First-principles data

crystal & symmetry & system & functional & remark & result & experiment \\
\hline
Cs$_2$MnF$_6$ & Fm-3m & - & MACE-MPA-0 (machine-learned potential) & - & V/N 22.0 Å³/atom & - \\
Ga & Cmce & - & DFT-LDA & without LO-TO splitting & highest-frequency Γ mode without LO–TO splitting 244 cm^-1 & highest zone-centre phonon 246 cm⁻¹ (Raman scattering) \\
TaVCSi & R3m & - & DFT (PBEsol) & - & N(E) within ~0.2 eV of E$_F$ 0.902 states/eV per atom; average Fermi velocity 3.484 10⁵ m/s & - \\
NiCdZn$_2$O$_4$ & Amm2 & - & DFT (PBE) & - & N(E) within ~0.2 eV of E$_F$ 0.275 states/eV per atom; spin polarisation in the vicinity of the Fermi level -94.29 %; maximum site-projected spin moment 1.558 Bohr magnetons & - \\
ordered Ge$_{0.5}$Si$_{0.5}$O$_2$ & P2$_1$/c & +0.75% uniaxial strain along [001] & PBE+D3 & - & reciprocal of the direction-averaged inverse hole effective mass 1.335 m_e & - \\
Rb2KCrF6 & Fm-3m & - & DFT (PBE) & - & magnetization M 0.30 Bohr magnetons per atom & - \\
ordered Hg$_{0.5}$Zn$_{0.5}$Se & P3m1 & - & DFT (PBE) & - & V/N 27.4 Å³/atom & - \\
ordered Ba$_{0.5}$Sr$_{0.5}$ZrO$_3$ & Cmmm & - & SevenNet-l3i5 (machine-learned potential) & - & V/N 15.0 Å³/atom & - \\
HgGaSn$_2$O$_6$ & R3 & - & DFT (PBEsol) & - & lattice constant a 5.517 angstrom; c-axis lattice parameter 14.12 angstrom; mass per unit volume 8.079 g/cm³; average distance from each atom to its closest neighbor 2.075 angstrom; shortest O–neighbor distance in the first coordination shell 1.994 angstrom; d$_{max}$ from O to its first coordination shell 2.256 angstrom & - \\
HfSi$_2$N$_4$ & Cc & -2.4% uniaxial strain along [100] & DFT (PBE) & - & V/N 10.8 Å³/atom & - \\
ordered KInI$_{0.5}$Cl$_{0.5}$Br & P4mm & - & PET-OMat-S (machine-learned potential) & - & V/N 35.9 Å³/atom & - \\
TiSnSe$_4$ & P2/m & - & PBE+D3(BJ) & - & V/N 23.3 Å³/atom & - \\
Sc2GaN3 & P3m1 & on the lattice of In2GaN3 & DFT (PBEsol) & - & polycrystalline shear modulus in the Voigt-Reuss-Hill approximation 57.00 GPa; Young's modulus E in the Hill approximation 147.3 GPa; elastic tensor component C$_{11}$ 211.6 GPa; elastic tensor component C$_{12}$ 82.69 GPa; elastic tensor component C$_{13}$ 74.37 GPa & - \\
ordered NaAgSe$_{0.5}$Te$_{0.5}$ & P4mm & - & DFT (PBEsol) & - & softest optical mode frequency at q = 0 (negative if unstable) 45.93 cm^-1 & - \\
WGe$_3$O$_8$ & C2 & - & DFT (PBEsol) & - & mass per unit volume 4.485 g/cm³; average distance from each atom to its closest neighbor 1.776 angstrom; lattice constant a 7.959 angstrom; cell parameter along the b axis 6.137 angstrom; c-axis lattice parameter 8.041 angstrom; lattice parameter β (conventional cell) 93.08 deg & - \\
Rb$_2$ZnPtCl$_6$ & P-3m1 & - & r2SCAN meta-GGA & doubtful: a missing or small moment may come from starting with too little spin, or none & calculated E$_{gap}$ 0.00 eV & - \\
ordered W$_{0.5}$Mo$_{0.5}$S$_2$ & P-6m2 & +1.2% biaxial strain in the (0001) plane & MACE-MPA-0+D3(BJ) (machine-learned potential) & - & energy relative to the unstrained structure 5.265 meV per atom; average in-plane stress (tensile positive) 3.825 GPa & - \\
ordered W$_{0.75}$Mo$_{0.25}$O$_3$ & P4/mmm & - & HSE06@PBE & - & calculated minimum direct band gap 1.852 eV & - \\
PtAgNiAl & Pmmm & - & DFT-LDA & - & N(E) within ~0.2 eV of E$_F$ 0.265 states/eV per atom; average Fermi velocity 3.993 10⁵ m/s & - \\
SnCuO$_2$ & P4mm & - & PBE+D3(BJ) & - & average Fermi velocity 3.172 10⁵ m/s; polycrystalline shear modulus in the Voigt-Reuss-Hill approximation 15.97 GPa; Young's modulus E in the Hill approximation 42.11 GPa; elastic tensor component C$_{11}$ 141.3 GPa; elastic tensor component C$_{12}$ 86.86 GPa; elastic tensor component C$_{13}$ 27.44 GPa & - \\
ZrSe$_2$ & - & 2D form & GFN1-xTB (tight binding) & without LO-TO splitting & highest-frequency Γ mode without LO–TO splitting 208 cm^-1 & - \\
CdCl2 & R-3m & +0.75% biaxial strain in the (0001) plane & DFT-LDA & - & energy relative to the unstrained structure 0.567 meV per atom; average in-plane stress (tensile positive) 0.517 GPa & - \\
GaAl$_2$N$_3$ & P3m1 & - & r²SCAN+D3(BJ) & doubtful & average electron effective mass 0.26 m_e & - \\
HfZrTi2O8 & C222 & -1.6% uniaxial strain along [001] & MACE-MPA-0 (machine-learned potential) & - & energy relative to the unstrained structure 1.606 meV per atom; tension-positive uniaxial stress -2.419 GPa & - \\
AlInSiGeO7 & P1 & - & DFT (PBE) & - & average electron effective mass 0.35 m_e & - \\
HfTi$_2$VO$_8$ & Pmmm & - & DFT (PBEsol) & doubtful & N(E) within ~0.4 eV of E$_F$ 0.252 states/eV per atom; spin polarisation in the vicinity of the Fermi level 93.48 % & - \\
simple cubic Sn & - & - & PET-OMat-S (machine-learned potential) & - & V/N 29.4 Å³/atom & Sn (I41/amd): volume 27.06 Å³/atom (298 K, diffraction) \\
orthorhombic PtSi & Pnma & +2.4% biaxial strain in the (001) plane & DFT (PBE) & - & lattice constant a 5.798 angstrom; cell parameter along the b axis 3.721 angstrom; c-axis lattice parameter 5.867 angstrom; mass per unit volume 11.71 g/cm³; average distance from each atom to its closest neighbor 2.447 angstrom; shortest Si–neighbor distance in the first coordination shell 2.447 angstrom & PtSi (Pnma): a = 5.577, b = 3.587, c = 5.916 Å (diffraction, on the paper's own axes); unstrained PtSi (MnP type, Pnma): density 12.394 g/cm³ (X-ray density) \\
BiRuO$_3$ & R3c & -3.6% biaxial strain in the (0001) plane & PET-OMAD-S (machine-learned potential) & - & energy relative to the unstrained structure 30.69 meV per atom; average in-plane stress (tensile positive) -10.79 GPa & - \\
Ge$_3$Si$_2$C & P3m1 & - & MACE-MPA-0 (machine-learned potential) & - & elastic tensor component C$_{44}$ 34.84 GPa; Poisson's ratio (Hill) 0.320; empirical Vickers hardness estimate 5.193 GPa; longitudinal sound velocity v$_l$ (polycrystalline) 5.491 km/s; aggregate shear-wave velocity V$_S$ 2.826 km/s; Debye temperature from elastic constants 357.0 K & - \\
TmMnB$_4$ & Pbam & - & DFT (PBE) & - & lattice constant a 5.869 angstrom; cell parameter along the b axis 11.35 angstrom; c-axis lattice parameter 3.368 angstrom & - \\
Fe$_2$Pt$_3$Ni$_3$ & P4mm & -2% uniaxial strain along [001] & MACE-MPA-0 (machine-learned potential) & - & V/N 13.2 Å³/atom & - \\